Simulation summary

| crystal | symmetry | system | theory | remark | average volume per atom [Å³/atom] | experiment |
|---|---|---|---|---|---|---|
| Fe2NiPd intermetallic | Cmmm, #65 | - | EAM (force field) | - | 12.5 | - |
| cesium thallium tantalum selenide Cs2TlTaSe4 | I-42m, #121 | - | HSE06 | - | 38.6 | - |
| barium strontium copper oxide BaSrCu3O5 | Amm2, #38 | -3% equibiaxial strain in (001) | r2SCAN | - | 14.2 | - |
| potassium scandium telluride KScTe2 | R-3m, #166 | - | PBEsol | - | 31.3 | - |
| AlB4N5 | I-4, #82 | P = 4 GPa | PET-OMAD-S (machine-learned potential) | - | 6.6 | - |
| NiCuIn4 intermetallic | P4/mmm, #123 | - | TM | - | 19.6 | - |
| Sc2Se2Te | Immm | - | WC | - | 25.8 | - |
| ZnIn2GeN4 | Pm, #6 | - | LDA | - | 13.2 | - |
| calcium gold bismuth antimonide Ca4Au4BiSb3 | P-43m, #215 | - | HSE06 | - | 26.3 | - |
| aluminum vanadium oxide AlV3O6 | R3, #146 | - | HSE06 | not the ground state | 9.7 | - |
| TlSe-type InGaTe2 | - | +1% equibiaxial strain in (110) | HSE06 | - | 31.1 | - |
| strontium scandium hafnium oxide SrSc2HfO6 | R-3, #148 | - | MACE-MPA-0 (machine-learned potential) | - | 15.3 | - |
| Ag2Sn | Cmcm | - | SevenNet-0 (machine-learned potential) | doubtful: it relaxed to a cell whose proportions differ from the given one's by over 8% | 20.5 | - |
| Si4GeSn3 | Pmm2 | - | GFN1-xTB (tight binding) | - | 25.7 | - |
| CaAl2Bi2 intermetallic | R-3m, #166 | - | WC | - | 30.3 | - |
| beryllium indium aluminum selenide BeInAlSe4 | I-4, #82 | - | mBEEF | - | 24.6 | - |
| Sr2Ag3In intermetallic | Cm, #8 | P = 2 GPa | r2SCAN | - | 25.5 | - |
| cerium cobalt germanide CeCoGe3 | I4mm, #107 | -0.5% uniaxial strain parallel to [100] | r2SCAN | - | 17.8 | unstrained CeCoGe3 (I4mm): volume = 18.34 Å³/atom (diffraction) |
| LuScInF7 | Amm2 | - | r2SCAN+rVV10 | - | 15.1 | - |
| potassium zirconium oxide KZrO3 | C2/m, #12 | - | PBEsol | - | 14.3 | - |
| NiAgAl2 | Fm-3m | - | r2SCAN | - | 13.8 | - |
| Sr5SSe4 | I4/mmm | at 2 GPa | MACE-MPA-0 (machine-learned potential) | - | 29.3 | - |
| palladium antimonide PdSb2 | Pnnm, #58 | +1.2% uniaxial strain parallel to [010] | vdW-DF3-opt2 | - | 24.2 | unstrained PdSb2 (Pa-3): volume = 22.45 Å³/atom (diffraction) |
| LiCuAl2Se4 | I-4 | - | PET-MAD-S 1.6 (machine-learned potential) | - | 22.3 | - |
| Cs2TaOBr4Cl | I4mm, #107 | - | MACE-MPA-0 (machine-learned potential) | - | 36.1 | - |
| BSe | R-3m, #166 | P = 1.5 GPa | r2SCAN+D3(BJ) | - | 15.6 | - |
| strontium lanthanum oxide SrLaO4 | Cm, #8 | +0.75% equibiaxial strain in (100) | PBEsol | - | 15.9 | - |
| strontium tin sulfide Sr6SnS8 | Fm-3m, #225 | - | PBEsol | - | 27.6 | - |
| Pb2Sn2SeSTe2 | Pm, #6 | - | PET-MAD-S 1.6 (machine-learned potential) | - | 31.1 | - |
| lanthanum gold selenide LaAuSe2 | C2/m, #12 | -2% equibiaxial strain in (001) | PBEsol | - | 28.0 | - |
| NbCd2 intermetallic | P6/mmm, #191 | - | MS-PBEl | - | 19.4 | - |
| AuZn2Ga intermetallic | R3m, #160 | - | HSE06 | - | 17.8 | - |